1. actinium vanadium oxide AcVO4 (Pnma, #62): r2SCAN+rVV10 average volume per atom 14.1 Å³ per atom
2. titanium gallium aluminum carbide Ti4GaAlC3 (P2/m, #10): r2SCAN average volume per atom 12.4 Å³ per atom
3. Sr3Ru4Sn13 (Pm-3n): r2SCAN average volume per atom 24.3 Å³ per atom
4. PbO2 (P-1): r2SCAN average volume per atom 15.4 Å³ per atom [lab value: PbO2 (P42/mnm): volume = 13.88 Å³/atom (diffraction)]
5. La2MgTiO6 (P21/c): r2SCAN average volume per atom 12.2 Å³ per atom [lab value: volume = 12.10 Å³/atom (diffraction)]
6. ErPt3Ga2 (P63/mmc): r2SCAN average volume per atom 16.8 Å³ per atom
7. bismuth magnesium telluride Bi4Mg3Te9 (C2/m, #12): r2SCAN+rVV10 average volume per atom 31.8 Å³ per atom
8. Sr39NdCu15HgO64 (P1): r2SCAN+U average volume per atom 14.3 Å³ per atom
9. TlGa11As12 (P3m1): r2SCAN average volume per atom 23.3 Å³ per atom
10. AcHO (P4/nmm, #129): r2SCAN average volume per atom 17.5 Å³ per atom
11. K2HgCd2Te4 (C2/c): r2SCAN+rVV10 average volume per atom 34.9 Å³ per atom
12. actinium oxychloride (P4/nmm, #129): r2SCAN average volume per atom 21.6 Å³ per atom [lab value: volume = 21.31 Å³/atom (diffraction)]
13. calcium zinc selenide CaZnSe2 (P3m1, #156): r2SCAN+rVV10 average volume per atom 24.8 Å³ per atom
14. MnFeTiSb2(PO4)6 (P1, #1): r2SCAN+U average volume per atom 12.7 Å³ per atom
15. GaAl(BO3)2 (R-3): HSE06 average volume per atom 8.2 Å³ per atom
16. rhenium aluminum silicide Re3Al2Si4 (C2/m, #12): PBEsol average volume per atom 13.2 Å³ per atom
17. Sr-Ca-Pt compound Sr3CaPt2 (C2/m, #12): r2SCAN average volume per atom 34.6 Å³ per atom
18. gadolinium zirconium tantalum oxide Gd7ZrTa8O32 (C2, #5): r2SCAN average volume per atom 12.5 Å³ per atom
19. cobalt gallium germanide Co3Ga2Ge (Pmma, #51): r2SCAN average volume per atom 11.8 Å³ per atom
20. AlGeTe (R-3m): r2SCAN+D4 average volume per atom 28.4 Å³ per atom
21. Be8BCl3F16 (Imm2, #44): r2SCAN average volume per atom 14.2 Å³ per atom
22. Li9Mg8Ni2 (Cmmm): r2SCAN average volume per atom 18.1 Å³ per atom
23. nickel(II) nitrate (Pa-3, #205): r2SCAN+U+rVV10 average volume per atom 11.1 Å³ per atom [lab value: volume = 10.85 Å³/atom (diffraction)]
24. CdIn15O24 (P2/c): r2SCAN average volume per atom 13.2 Å³ per atom